Computed values

orthorhombic F6 K1 W1 [Immm] was studied in r²SCAN+U, where its atomic volume equals 23 A^3/atom. Within r²SCAN+U, LiCrO2 [Fd-3m] is found to have a calculated band-gap energy of 3.4 eV. Within DFT-r2SCAN, triclinic Ba9 C1 N10 Nb2 O1 [P-1] is found to have an atomic volume of 21 A^3/atom. Measurements on Ba9 C1 N10 Nb2 O1 (P-1) find a volume of 20.44 Å³/atom (diffraction). Within DFT-r2SCAN, orthorhombic Au2 Mg5 Pd1 [Pbam] is found to have a resistivity–mean free path product along the worst axis of 12.2 ×10⁻¹⁶ Ω m². Ti3NbAl2C2 [P3m1] was studied in DFT-r2SCAN, where its number of 3d electrons per titanium atom in filled states equals 2.8, its barycentre of the filled part of the Ti 3d band referenced to the Fermi energy equals -2.22 eV, its number of 4d electrons per niobium atom in filled states equals 4.1, its barycentre of the filled part of the Nb 4d band referenced to the Fermi energy equals -2.76 eV, its number of 3p electrons per aluminum atom in filled states equals 2.3 and its barycentre of the filled part of the Al 3p band referenced to the Fermi energy equals -2.56 eV. monoclinic Pu2 S6 Tl3 V1 [C2/m] was studied in DFT-r2SCAN, where its number of 6s electrons per thallium atom in filled states equals 1.8, its barycentre of the filled part of the Tl 6s band referenced to the Fermi energy equals -5.14 eV, its number of 6p electrons per thallium atom in filled states equals 0.9, its number of 6d electrons per plutonium atom in filled states equals 2.1, its number of 5f electrons per plutonium atom in filled states equals 5.3 and its barycentre of the filled part of the Pu 5f band referenced to the Fermi energy equals -0.82 eV. tetragonal Ga2 In1 Ti5 [I4/mcm] was studied in DFT-r2SCAN, where its resistivity–mean free path product along the worst axis equals 32.5 ×10⁻¹⁶ Ω m². HfMnSi [I4/mmm] was studied in DFT-r2SCAN, where its largest magnetic moment from the spin density integrated over an atomic sphere equals 2.49 μ_B and its energy change from the most favourable altermagnetic order to the most favourable competing order equals -18 meV per magnetic atom. monoclinic Mo1 V5 [C2/m] was studied in DFT-r2SCAN, where its V_zz(Mo) equals -4.13 ×10²¹ V/m², its molybdenum electric field gradient (EFG) asymmetry parameter equals 0.11, its absolute value of the nuclear quadrupole coupling constant of molybdenum equals 2.20 MHz and its highest nuclear quadrupole resonance frequency of molybdenum equals 0.657 MHz. Within r²SCAN+U, monoclinic Ge1 Mo1 O5 Sr1 [C2/c] is found to have a m_h* (∥ c) of 0.27 m_0 and a hole effective mass along a* of 27 m_0. tetragonal Bi1 Ge2 Sr5 [I4/mcm] was studied in DFT-r2SCAN, where its V_zz(Ge) equals 14.6 ×10²¹ V/m², its germanium electric field gradient (EFG) asymmetry parameter equals 0.13, its absolute value of the nuclear quadrupole coupling constant of germanium equals 69.2 MHz, its highest nuclear quadrupole resonance frequency of germanium equals 11.5 MHz, its V_zz(Bi) equals 11.3 ×10²¹ V/m² and its bismuth electric field gradient (EFG) asymmetry parameter equals 0.00. Sc2Pd2Ga [Immm] was studied in DFT-r2SCAN, where its optical reflectivity R at 450 nm equals 39 %, its optical reflectivity R at 550 nm equals 44 %, its optical reflectivity R at 633 nm equals 54 % and its optical reflectivity R at 650 nm equals 55 %. Within DFT-r2SCAN, rhombohedral Ba2 Eu1 O6 Ta1 [R-3] is found to have a bulk modulus K of 139 GPa. orthorhombic Ba1 Cs1 F4 Li1 [Cmcm] was studied in DFT-r2SCAN, where its average net Bader charge per Cs atom equals 0.89 e, its average net Bader charge per Li atom equals 0.91 e, its average net Bader charge per Ba atom equals 1.71 e and its average net Bader charge per F atom equals -0.88 e. hexagonal As1 Sr1 [P-6m2] was studied in r²SCAN + spin-orbit coupling, where its r2SCAN gap with SOC equals 0.13 eV. monoclinic Bi2 Li3 S6 Sc1 [C2/m] was studied in r²SCAN shifted to the HSE06 gap + spin-orbit coupling, where its calculated onset energy in excess of the band gap E_g equals 0.46 eV, its E_onset (direct absorption, α = 10/μm) equals 2.42 eV, its absorption coefficient at 589 nm from direct transitions equals 0.00 per μm and its theoretical maximum power conversion efficiency of a 0.5 μm thick solar cell from direct absorption equals 12.9 %.